DFT results

crystal & space group & system & functional & remark & result & experiment \\
\hline
ordered CdS$_{0.5}$Te$_{0.5}$ & P3m1 & - & BEEF-vdW & doubtful: the gap is so narrow that the bands may be crossed or inverted & computed band gap 0.06 eV & - \\
Co$_{2}$RuSi$_{2}$ & I4/mmm & biaxial ε$_{∥}$ = +1%, (001) plane & PBEsol & - & density of states within about 0.2 eV of the Fermi level 1.271 states/eV per atom; energy relative to the unstrained cell 1.562 meV/atom; mean in-plane stress, positive in tension 1.947 GPa & - \\
ordered RbLiTe$_{0.5}$Se$_{0.5}$ & Imma & - & PBEsol & - & mean electronic relative permittivity 4.415; long-wavelength refractive index (mean over directions) 2.101 & - \\
ordered Cs$_{0.5}$Rb$_{0.5}$ZnSb & P-3m1 & - & PET-OMat-S (machine-learned potential) & - & formation energy -0.37 eV/atom & - \\
Ba$_{2}$Zn & I4/mcm & - & HSE06 & - & density of states within about 0.2 eV of the Fermi level 0.997 states/eV per atom; shear modulus (Hill average) 4.76 GPa; Young's modulus (Hill average) 12.75 GPa; elastic constant C11 26.64 GPa; elastic constant C12 8.74 GPa; elastic constant C13 5.16 GPa & - \\
ZnIn$_{3}$AsTe$_{4}$ & P1 & - & HSE06 & - & computed band gap 1.46 eV & - \\
Sc$_{6}$BiAs$_{2}$Se$_{3}$ & C2/m & - & PET-OMat-S (machine-learned potential) & - & volume 21.7 Å³/atom & - \\
ordered Ba$_{0.5}$Sr$_{0.5}$Ga$_{2}$O$_{4}$ & P-31m & - & HSE06 & - & formation energy -2.31 eV/atom & - \\
BaIr$_{2}$Sb$_{2}$ & I4/mmm & - & PBEsol & - & bulk modulus 76 GPa & - \\
YTi$_{2}$TaO$_{8}$ & I-4m2 & - & LDA & - & volume 12.1 Å³/atom & - \\
LaCuOTe & P4/nmm & - & HSE06 & - & lowest optical phonon at the zone centre (negative if imaginary) 46.65 cm⁻¹ & - \\
CuI & F-43m & at the lattice parameters of CuAt & HSEsol & without LO-TO splitting & highest zone-center phonon 101 cm-1 & unstrained CuI (zinc blende (gamma), F-43m): highest zone-centre phonon 133.3 cm⁻¹ (single crystal, 10 K, first-order Raman scattering) \\
CaBi & P6$_{3}$/mmc & biaxial ε$_{∥}$ = +1.6%, (0001) plane & HSE06 & doubtful: the k-points may have missed a band edge, or a crossing of bands & computed band gap 0.23 eV & - \\
ordered Mg$_{0.5}$Zn$_{0.5}$S$_{0.75}$Se$_{0.25}$ & P3m1 & - & PET-OMat-S (machine-learned potential) & - & volume 22.5 Å³/atom & - \\
ordered PbS$_{0.2}$Se$_{0.6}$Te$_{0.2}$ & I4mm & -0.75% axial strain in the [001] direction & HSE06 & - & mean transverse strain 0.094 % & - \\
YGe$_{2}$TaO$_{8}$ & I-4m2 & - & SCAN & - & hole mass (harmonic mean over directions) 2.652 m_e & - \\
wurtzite ZnO & P6$_{3}$mc & - & WC & - & computed smallest direct gap 0.666 eV & band gap 3.2 eV (bulk) \\
Al$_{2}$AsPSe$_{8}$ & C2 & - & LDA & doubtful: the gap is so narrow that the bands may be inverted & hole mass (harmonic mean over directions) 0.546 m_e & - \\
SiC & Cmmm & under +2.25% shear between [010] and [100] & LDA & - & energy relative to the unstrained cell 0.280 meV/atom; shear stress 0.301 GPa & - \\
NaLi$_{2}$MoF$_{6}$ & R-3 & +1.5% axial strain in the [0001] direction & optB88-vdW & - & largest spin moment on one atom 2.539 μB & - \\
CuCNSe & R3m & - & PET-OMat-S+D3(BJ) (machine-learned potential) & - & lowest optical phonon at the zone centre (negative if imaginary) 112.7 cm⁻¹; mean lattice thermal conductivity at 300 K 3.392 W/(m K); lattice thermal conductivity across the c axis at 300 K 2.775 W/(m K); lattice thermal conductivity along the c axis at 300 K 4.626 W/(m K); mean lattice thermal conductivity at 300 K with a single isotope of each element 3.405 W/(m K) & - \\
CsAgHgSe$_{2}$ & I-4m2 & - & PBEsol & - & elastic constant C11 60.42 GPa; elastic constant C12 12.96 GPa; elastic constant C13 18.37 GPa; elastic constant C33 35.20 GPa; elastic constant C44 -1.54 GPa & - \\
Ti$_{2}$Pt$_{2}$GaSb & I-42d & - & PBEsol & - & elastic Debye temperature 304.4 K & - \\
Ta2HfMoP4 & P3m1 & - & PBEsol & - & density of states within about 0.2 eV of the Fermi level 0.268 states/eV per atom; shear modulus (Hill average) 126.4 GPa; Young's modulus (Hill average) 313.1 GPa; elastic constant C11 295.4 GPa; elastic constant C12 108.8 GPa; elastic constant C13 154.5 GPa & - \\
KTlPb2Cl6 & R3 & - & LDA & doubtful: it relaxed to a cell whose proportions differ from the given one's by over 8% & elastic constant C44 2.66 GPa; Poisson's ratio (Hill average) 0.408; longitudinal speed of sound in a polycrystal 1.986 km/s; transverse speed of sound in a polycrystal 0.784 km/s; elastic Debye temperature 85.18 K & - \\
CsTlSnCl$_{5}$Br & Imm2 & - & LDA & - & electron effective mass 0.35 m_e & - \\
MgCaZn$_{3}$O$_{5}$ & Imm2 & - & PBEsol & - & computed band gap 1.38 eV & - \\
gamma-InSe & - & uniaxial [1-100] strain of -3%, laterally clamped & HSE06+D3 & - & lowest optical phonon at the zone centre (negative if imaginary) 40.26 cm⁻¹ & - \\
Sr4As2HBr & R-3m & - & optB88-vdW & without LO-TO splitting & highest zone-center phonon 640 cm-1 & - \\
Ti$_{2}$Ag & I4/mmm & +2% axial strain in the [100] direction & LDA & - & computed band gap 0.00 eV & - \\
ordered Mg$_{0.2}$Cd$_{0.4}$Hg$_{0.4}$Te & Imm2 & - & MACE-MPA-0 (machine-learned potential) & - & formation energy -0.45 eV/atom & - \\
Al$_{3}$PSb$_{2}$ & I-4m2 & pressurized to 6 GPa & PBEsol+D3 & - & computed smallest direct gap 0.758 eV & - \\